| formula | space group | case | functional | remark | highest Γ-point phonon frequency [1/cm] | observed |
|---|---|---|---|---|---|---|
| WAl5 | P6322, No. 182 | - | PET-OMAD-S (machine-learned potential) | without LO-TO splitting | 393 | - |
| hcp Hf | P63/mmc | +2.25% shear strain between [1-100] and [11-20] | PET-OMat-S (machine-learned potential) | without LO-TO splitting | 97 | - |
| wurtzite zinc monoselenide | - | - | PET-OMAD-S (machine-learned potential) | without LO-TO splitting | 213 | ZnSe (zinc blende, F-43m): highest zone-centre phonon = 205 cm⁻¹ (powder, 300 K, Raman scattering) |
| TiCoCu2 | P4mm, No. 99 | - | PBEsol | without LO-TO splitting | 294 | - |
| L12 YPt3 | - | -1% biaxial strain in the (001) plane | r2SCAN | without LO-TO splitting | 202 | - |
| Ta2VN3 | P-62m | - | PBEsol | without LO-TO splitting | 714 | - |
| RhPtCuAl3 | P4mm, No. 99 | - | PET-OMat-S (machine-learned potential) | without LO-TO splitting | 334 | - |
| B2 LuAu | - | +3% biaxial strain in the (001) plane | r2SCAN | without LO-TO splitting | 80 | - |
| rhombohedral lanthanum aluminium oxide | - | - | PBEsol | without LO-TO splitting | 754 | - |
| AgZn2 | I4/mcm, No. 140 | - | PBEsol | without LO-TO splitting | 244 | - |
| B1 zirconium(III) nitride | - | - | PBEsol | without LO-TO splitting | 501 | - |
| B2 YZn | - | - | r2SCAN | without LO-TO splitting | 148 | - |
| ordered Cd0.5Zn0.5S | P-4m2, No. 115 | +2.4% biaxial strain in the (001) plane, other dimensions held | PBE+D3(BJ) | without LO-TO splitting | 285 | - |
| gamma-titanium monoaluminide | - | at 4 GPa | PBEsol | without LO-TO splitting | 328 | - |
| zinc-blende beryllium monosulfide | F-43m, No. 216 | - | PBE | without LO-TO splitting | 560 | - |
| layered LiRhO2 | - | - | PET-OMat-S (machine-learned potential) | without LO-TO splitting | 494 | - |